Computed values

ordered Cd0.5Zn0.5S (110) [Pmc21] (6.8 Å film) was studied in HISS, where its calculated smallest direct gap equals 3.413 eV.
Within revTPSS, magnesium monosulfide (100) [P42/mnm] (10.2 Å film) is found to have a calculated smallest direct gap of 3.839 eV.
ordered PbSe0.5Te0.5 (100) [Pmn21] (4.5 Å film) was studied in GW (G0W0 from r2SCAN), where its calculated smallest direct gap equals 2.533 eV. In the lab, bulk PbSe0.5Te0.5 (alloy, Fm-3m) shows a band gap of 0.3 eV (300 K, optical gap).
Within HSE06+D3(BJ), InGaSe3 [C2/m] is found to have a calculated smallest direct gap of 1.497 eV and a hole mass (harmonic mean over directions) of 0.761 m_e.
Within HSEsol, In3P2As (100) [C2] (12.6 Å film) is found to have a calculated smallest direct gap of 1.614 eV.
Within HISS+SOC, ordered Ba0.8Ca0.2F2 [I4/m] is found to have a calculated smallest direct gap of 9.766 eV.
KAsSeO6 (11-20) [P312] (7.3 Å film) was studied in HSE, where its calculated smallest direct gap equals 4.219 eV.
Within HSE, the (010) surface of Sr5CaO6 [C2/m] (16.1 Å film) is found to have a calculated smallest direct gap of 2.846 eV.
A sheet of In6TeS3Se2 [Cm] (2 layers) was studied in PBE0@PBE, where its calculated smallest direct gap equals 2.462 eV.
Within rev-vdW-DF2, a sheet of Sb3AsS6 [Pmc21] (2 layers) is found to have a calculated smallest direct gap of 0.978 eV.
Within HSE, ordered CdS0.5Se0.5 (100) [Pmmn] (7.8 Å film) is found to have a calculated smallest direct gap of 1.005 eV.
Within MS-PBEl, Sn2HfF8 [C2/m] is found to have a calculated smallest direct gap of 4.296 eV.
Within rVV10, a sheet of SiBiTe3 [P-31m] (1 layer) is found to have a calculated smallest direct gap of 1.542 eV. When bulk SiBiTe3 (R-3) is measured, the band gap is 0.25 eV (infrared absorption edge).
Within HISS, NaAg2Cl3 [I4/mmm] is found to have a calculated smallest direct gap of 5.155 eV.
Within GGA-PBEsol, B5SbAs4 (11-20) [R3m] (6.9 Å film) is found to have a calculated smallest direct gap of 0.634 eV.
Within HSE, Ba3NF3 (010) [P21/m] (6.0 Å film) is found to have a calculated smallest direct gap of 1.988 eV.